First-principles data

Ba1 O6 Pb1 Ti2 (P4/mmm) by GGA-PBE → calculated smallest direct gap 1.972 eV
Ir3 Mo7 (P3m1) by GGA-PBE → volume 15.5 Å³ per atom
tetragonal gamma-lithium aluminium oxide, +1.6% biaxial strain in the (001) plane, other dimensions held by GGA-PBEsol (remark: without LO-TO splitting) → highest zone-center phonon 812 cm⁻¹
Ge1 O6 Si2 (C222), +2% biaxial strain in the (010) plane by r²SCAN → longest distance from Si to its first shell of neighbours 1.619 Å, strain normal to the (010) plane -2.475 %
As1 Ga3 In4 P6 (Cm), +2.25% shear strain between [010] and [100] by r²SCAN → mean distance to the nearest neighbour 2.434 Å, shortest distance from As to its first shell of neighbours 2.455 Å, longest distance from As to its first shell of neighbours 2.633 Å
hexagonal hafnium diboride, +3% uniaxial strain along [0001], other dimensions held by GGA-PBEsol → density of states within about 0.2 eV of the Fermi level 0.094 states/eV per atom, energy relative to the unstrained cell 12.13 meV/atom, uniaxial stress, positive in tension 13.20 GPa
C1 Hf4 N3 (Cmmm) by TPSS → density of states within about 0.2 eV of the Fermi level 0.243 states/eV per atom
Fe1 Ge2 La2 Mo1 (P4̄m2) by SevenNet-0 (machine-learned potential) (remark: doubtful: it relaxed to a cell whose proportions differ from the given one's by over 8%; without LO-TO splitting) → highest zone-center phonon 225 cm⁻¹
Cd2 Se3 Te1 Zn2 (Pmm2) by PET-MAD-S 1.6 (machine-learned potential) → bulk modulus 50 GPa
Nb1 O4 Zr1 (P2₁) by SevenNet-0 (machine-learned potential) → shear modulus (Hill average) 59.49 GPa, Young's modulus (Hill average) 156.9 GPa, Poisson's ratio (Hill average) 0.319, longitudinal speed of sound in a polycrystal 6.175 km/s, transverse speed of sound in a polycrystal 3.187 km/s, elastic Debye temperature 467.6 K
Ge5 Pb6 Sn1 (P3m1) by GGA-PBEsol → volume 26.6 Å³ per atom
BaB6 (Pm-3m) by GGA-PBEsol → volume 10.9 Å³ per atom; vs experiment: volume = 11.11 Å³/atom (diffraction)
LaSb5O12 (R-3m), +0.5% biaxial strain in the (0001) plane by DFT-LDA (remark: doubtful) → hole mass (harmonic mean over directions) 1.933 m_e
NbWTe4, sheet by GGA-PBE → density of states within about 0.2 eV of the Fermi level 0.663 states/eV per atom
bismuth sesquioxide (Bi₂O₃) (P4̄b2) by r²SCAN → density 8.345 g/cm³, mean distance to the nearest neighbour 2.165 Å, lattice constant a 8.253 Å, lattice constant c 5.445 Å, shortest distance from Bi to another atom 2.042 Å; vs experiment: density = 9.14 g/cm³ (β, tetragonal), a = 7.74, c = 5.63 Å (diffraction)
C5 Mo2 Nb1 Ta2 (I4/mmm), -3% biaxial strain in the (001) plane by GGA-PBE → volume 10.4 Å³ per atom
zinc-blende SiGe by PET-OMAD-S (machine-learned potential) → shear modulus (Hill average) 46.46 GPa, Young's modulus (Hill average) 116.0 GPa, elastic constant C11 121.0 GPa, elastic constant C12 54.40 GPa, elastic constant C44 58.06 GPa
Co6 Ta1 W1 (P6̄m2), +1.5% biaxial strain in the (11-20) plane by GGA-PBE → density of states within about 0.2 eV of the Fermi level 0.981 states/eV per atom
Ti3VSi8 (C222), -1% biaxial strain in the (001) plane by CHGNet 0.3.0 (machine-learned potential) → volume 13.6 Å³ per atom
Al2 As1 Ga1 Sb2 (P3m1), +3% biaxial strain in the (10-10) plane by GW (G₀W₀@PBEsol) (remark: doubtful: the step to a band edge, which was taken from another method's bands, may not hold here) → calculated band gap 0.00 eV
B4N3P (Pmm2) by PBE+D3(BJ) → volume 10.5 Å³ per atom
3C-carborundum by GW (G₀W₀@PBE) → calculated band gap 2.24 eV; vs experiment: band gap = 2.3 eV (β (cubic, 3C))
PtPdNi2Ge4 (Pm) by GGA-PBE → lattice constant a 5.611 Å, lattice constant b 3.606 Å, lattice constant c 6.066 Å, density 9.598 g/cm³, mean distance to the nearest neighbour 2.445 Å, β of the conventional cell 90.06 °
Ge5 Si3 (Pmm2) by DFT-LDA → calculated smallest direct gap 0.604 eV